Computed values

[PBE0] ScYC3N6 in Cm, No. 8: calculated smallest direct gap = 4.209 eV, median optical transition energy = 8.705 eV
[hybrid DFT (HSE06)] CsHI2 in I4/mcm, No. 140: calculated smallest direct gap = 4.856 eV, orientationally averaged effective hole mass (harmonic average) = 0.990 m₀
[DFT-LDA] AlGa4InN6 in P3, No. 143: calculated smallest direct gap = 1.915 eV
[DSH] FeSi2 in Cmce, No. 64, under biaxial strain of -3% in the (010) plane: calculated smallest direct gap = 1.605 eV [experiment: unstrained FeSi2 (beta, Cmce): smallest direct gap = 0.85 eV (optical)]
[HSE06+D3] C3H3BrN2Se3 in P21/m, No. 11: calculated smallest direct gap = 2.293 eV
[N12] Ga2ZnSe4 in Fd-3m, No. 227, -3% strain applied along the [110] axis: calculated smallest direct gap = 0.560 eV [experiment: unstrained Ga2ZnSe4 (defective stannite, I-42m): band gap = 2.32 eV (single crystal, 298 K, optical absorption)]
[hybrid DFT (HSE06)] cubic perovskite NbKO3, +1% strain along [001], no Poisson relaxation: calculated smallest direct gap = 3.524 eV, median optical transition energy = 7.155 eV, energy relative to the unstrained structure = 1.453 meV per atom, axial stress under uniaxial loading (tensile positive) = 4.127 GPa
[DFT (r2SCAN)] Mg4Nb2O9 in P3: calculated smallest direct gap = 2.506 eV
[r2SCAN+D3(BJ)] HfOI2 in R3m: calculated smallest direct gap = 1.395 eV
[M06-HF] Hg4CdMg2Te7 in R3m, No. 160: calculated smallest direct gap = 5.316 eV
[GW (G₀W₀@r2SCAN)] InBN2 in P3m1, No. 156: calculated smallest direct gap = 1.765 eV
[B3LYP] MoSr3O6 in C2/m, No. 12: calculated smallest direct gap = 4.222 eV
[hybrid DFT (HSE06)] SnHf3O8 in Cmmm, No. 65: calculated smallest direct gap = 3.726 eV
[LMBJ] C28H22O2S4 in P21/c, No. 14: calculated smallest direct gap = 1.484 eV
[hybrid DFT (HSE06)] Zn2PbCs2S4 in C2/m, No. 12, under biaxial strain of -0.8% in the (001) plane: calculated smallest direct gap = 2.678 eV, median optical transition energy = 6.254 eV
[rev-vdW-DF2] Mo2WSe4Te2 in P3m1, No. 156: calculated smallest direct gap = 0.734 eV
[SOGGA11-X] HgCdTl4Si2Se8 in P-42m, No. 111: calculated smallest direct gap = 2.900 eV, median optical transition energy = 6.557 eV
[LAK] HgBeC2N4 in C222, No. 21: calculated smallest direct gap = 2.701 eV
[DD-r2SCANH] PbTiO3 in Amm2: calculated smallest direct gap = 3.647 eV
[DFT-LDA] BeMgSe2 in I-42d, No. 122: calculated smallest direct gap = 2.653 eV
[DFT (r2SCAN)] Ag2HgSiOTe3 in Cm: calculated smallest direct gap = 0.805 eV
[DD-RSH-CAM] WZnCa2O6 in R3, No. 146: calculated smallest direct gap = 5.793 eV
[WC] MoW3O12 in Pmmm, No. 47: calculated smallest direct gap = 0.260 eV
[DFT (r2SCAN)] Ti2ZrPb3O9 in Pm, No. 6, +2.4% strain along [001], no Poisson relaxation: calculated smallest direct gap = 2.700 eV
[evGW@r2SCAN] pyrite-type GeN2, -1% strain applied along the [111] axis: calculated smallest direct gap = 5.059 eV, median optical transition energy = 10.64 eV
[hybrid DFT (HSE06)] CrGeO3 in Pmma, No. 51, ferromagnetic (100) planes stacked antiferromagnetically: calculated smallest direct gap = 1.305 eV, maximum local spin moment = 3.283 μ_B
[DFT-LDA] C8H6N2O2Se4 in P-1, No. 2, under biaxial strain of +0.8% in the (100) plane: calculated smallest direct gap = 0.675 eV
[hybrid DFT (HSE06)] Al4Ga2P3Sb3 in P-4m2, No. 115, ordered, space group P-4m2, 22% unlike pairs: calculated smallest direct gap = 1.104 eV
[TPSS] GaIn7Se4S4 in P3m1, No. 156, under biaxial strain of +3% in the (0001) plane: calculated smallest direct gap = 0.362 eV
[hybrid DFT (HSE06)] Al4Li3RbH4 in Pm, No. 6: calculated smallest direct gap = 0.906 eV
[HSE06+D3(BJ)] C13H16Ru in P-1, No. 2, 4 GPa: calculated smallest direct gap = 4.339 eV
[B3LYP] C10H7Sb3 in P-1 (remark: doubtful: the k-mesh, or the interpolation on it, may be too coarse): calculated smallest direct gap = 1.639 eV